compound; space group; system; theory; remark; calculated band gap [eV]; measured
K₂GeBr₆; Fm-3m; -; HSE06@PBE; -; 1.54; -
NbPO5; P4/nmm; -; HSE06@PBE; -; 5.31; -
InBAlN₃; P2₁; -; DFT (PBEsol); -; 2.32; -
ordered Sn₀.₂₅Ge₀.₇₅Te; C2/m; -; DFT (PBEsol); doubtful: the gap is so narrow that the bands may be crossed or inverted; 0.13; -
Sr₂NbSnO₆; P4/mmm; at p = 2 GPa; DFT (PBEsol); -; 0.00; -
Ba2BiTaO6; P4/mmm; at 2.5 GPa; LAK; -; 0.00; Ba2BiTaO6 (R-3): band gap = 3.2 eV (film, 40 nm, optical absorption)
LaLuY₂O₆; Pm; -3% strain applied along the [010] axis; r2SCAN meta-GGA; -; 4.31; -
perovskite potassium trifluoronickelate; Pm-3m; +0.8% biaxial strain parallel to (001); WC; doubtful; 0.00; unstrained KNiF3 (cubic perovskite, Pm-3m): band gap = 6.2 eV (approximate value)
w-boron nitride; -; +1% strain applied along the [0001] axis; GW (G0W0 from PBE); -; 6.86; unstrained BN (hexagonal, P63/mmc): band gap = 5.97 eV (single crystal)
PbSiO₄; I-4; -; HSE06@PBE; -; 3.42; -
ordered Ba₀.₅Sr₀.₅TiO₃; Fm-3m; -; revPBE; -; 1.83; Ba0.5Sr0.5TiO3 (alloy, Pm-3m): optical gap = 3.96 eV (film)
ZrSn₃S₈; R-3m; +1.6% uniaxial deformation along [0001], cell otherwise fixed; HSE03; -; 1.27; -
ordered GeS₀.₂₅Se₀.₂₅Te₀.₅; Pm; -2.4% biaxial strain parallel to (001); HSE06 hybrid DFT; -; 0.34; -
CsCl-type CsI; Pm-3m; -; DFT (PBEsol); -; 3.85; band gap = 6.3 eV (B2 (CsCl-type))
GeSi₂N₄; Pm; +0.8% strain applied along the [001] axis; HSE06@PBE; -; 5.21; -
Ba₂TiSnO₆; P4mm; +1% biaxial strain parallel to (001); HSEsol; -; 3.53; -
In₄YAl₃N₈; Cm; -; HSE06@PBE; -; 1.85; -
W2SSeTe2; P3m1; -; HSE06@PBE; -; 0.93; -
HfTiO6; -; sheet; HSE06 hybrid DFT; -; 3.79; -
Ta2HfSi6; C222; -; DFT (PBEsol); -; 0.00; -
ordered Ge₀.₅Sn₀.₅O₂; Cmmm; -; DFT-LDA; -; 1.24; -
BaAg2S2; P-3m1; -; HSE06@PBE; -; 1.98; -
FeNbS₄; P-6m2; +3% biaxial strain parallel to (0001); rev-vdW-DF2; -; 0.00; -
CsNaGe2Br6; Pm; -; r2SCAN+D3(BJ); -; 3.35; -
SnSi6C7; R3m; +6.75% shear strain between [0001] and [1-100]; GFN1-xTB (tight binding); -; 1.58; -
Ge₂Si₄C; Cm; -; r2SCAN meta-GGA; -; 0.00; -
rutile NiF2; P42/mnm; -; HSE03; -; 5.58; band gap = 9.0 eV
MgAl₂; Fd-3m; -0.75% biaxial strain parallel to (001); DFT (PBEsol); -; 0.00; -
GaAl₅P₆; P3m1; at the lattice parameters of GaAl₅As₆; DFT-LDA; -; 1.58; -
Ge8SSe7; Pm; -; HSE06@PBE; -; 1.21; -
Bi₂Si₃O₉; P6₃/m; -; HSE06@PBE; -; 4.83; -
alpha-caesium chloride; Pm-3m; +1% biaxial strain parallel to (111); GW (G0W0 from PBE); -; 7.81; unstrained CsCl (Pm-3m): band gap = 8.0 eV